Simulation summary

According to r²SCAN+D3(BJ), Au2BrI in P-421m (at 2 GPa) has a unit-cell edge length a of 4.140 Å, a c-axis length of 12.87 Å, a ρ of 9.046 g/cc, a mean distance to the closest neighbouring atom of 2.517 Å, a d_min(Au–first shell) of 2.485 Å and a distance from gold to the furthest atom in its first coordination sphere of 2.612 Å.

According to r²SCAN, CoSi2 (cobalt disilicide) in No. 140 (under 6 GPa) has a unit-cell edge length a of 5.385 Å, a c-axis length of 4.754 Å, a ρ of 5.547 g/cc, a mean distance to the closest neighbouring atom of 2.350 Å, a d_min(Si–first shell) of 2.350 Å and a distance from silicon to the furthest atom in its first coordination sphere of 2.413 Å. As measured, CoSi2 (fluorite, Fm-3m) at ambient pressure has a density of 4.94 g/cm³ (pycnometry).

At the r²SCAN level, half-Heusler TiIrSb in F-43m shows a unit-cell edge length a of 6.140 Å, a ρ of 10.38 g/cc, a mean distance to the closest neighbouring atom of 2.659 Å and an average bond length from Ir to its 8 closest atoms of 2.659 Å.

At the r²SCAN level, ScNi4Cu in No. 216 (under 4 GPa) shows a unit-cell edge length a of 6.597 Å, a ρ of 7.943 g/cc, a mean distance to the closest neighbouring atom of 2.457 Å, a d_min(Ni–first shell) of 2.318 Å, a distance from nickel to the furthest atom in its first coordination sphere of 2.346 Å and a relative change in volume ΔV/V_0 of -2.159 %.

At the r²SCAN level, AgAl3 in No. 59 shows a unit-cell edge length a of 2.894 Å, a unit-cell parameter b of 3.997 Å, a c-axis length of 11.19 Å, a ρ of 4.845 g/cc and a mean distance to the closest neighbouring atom of 2.768 Å.

At the r²SCAN level, Nb2VMn3 in P4/mmm (+2% biaxial strain in the (110) plane) shows a unit-cell edge length a of 2.992 Å, a c-axis length of 9.159 Å, a ρ of 8.136 g/cc, a mean distance to the closest neighbouring atom of 2.560 Å, a d_min(Mn–first shell) of 2.515 Å and a distance from manganese to the furthest atom in its first coordination sphere of 3.159 Å.

According to GGA-PBEsol, Cu2AlGa3O8 in No. 166 has a unit-cell edge length a of 5.881 Å, a c-axis length of 14.14 Å, a ρ of 5.780 g/cc and a mean distance to the closest neighbouring atom of 1.945 Å.

According to r²SCAN, Ti2VSi3 in No. 38 has a unit-cell edge length a of 3.562 Å, a unit-cell parameter b of 3.744 Å, a c-axis length of 12.46 Å, a ρ of 4.614 g/cc, a mean distance to the closest neighbouring atom of 2.589 Å and a d_min(Ti–first shell) of 2.584 Å.

At the r²SCAN level, AuCd-type MoPt (-1.6% biaxial strain parallel to (010)) shows a unit-cell edge length a of 4.404 Å, a unit-cell parameter b of 2.759 Å, a c-axis length of 4.875 Å, a ρ of 16.31 g/cc, a mean distance to the closest neighbouring atom of 2.721 Å and a d_min(Pt–first shell) of 2.726 Å. When MoPt (Pmma) is measured, a = 4.475, b = 2.729, c = 4.914 Å (on the paper's own axes). When unstrained MoPt (phase not stated) is measured, the density is 15.7 g/cm³ (approximate).

At the r²SCAN level, Ag2GaBSSe3 in No. 1 shows a unit-cell edge length a of 5.729 Å, a unit-cell parameter b of 5.908 Å, a c-axis length of 6.440 Å, a ρ of 5.584 g/cc, a mean distance to the closest neighbouring atom of 2.186 Å and a d_min(Ag–first shell) of 2.484 Å.

At the HSE level, RbLi2SbBr6 in No. 148 (-0.8% biaxial strain parallel to (0001)) shows a unit-cell edge length a of 6.906 Å, a c-axis length of 25.10 Å, a ρ of 3.366 g/cc, a mean distance to the closest neighbouring atom of 2.803 Å, a d_min(Li–first shell) of 2.717 Å and a distance from lithium to the furthest atom in its first coordination sphere of 2.809 Å.

According to r²SCAN+D3(BJ), Pt3S4Te2 in No. 12 has a unit-cell edge length a of 6.374 Å, a unit-cell parameter b of 11.08 Å, a c-axis length of 5.592 Å, a ρ of 8.167 g/cc, a mean distance to the closest neighbouring atom of 2.462 Å and a conventional unit cell angle β of 94.00 °.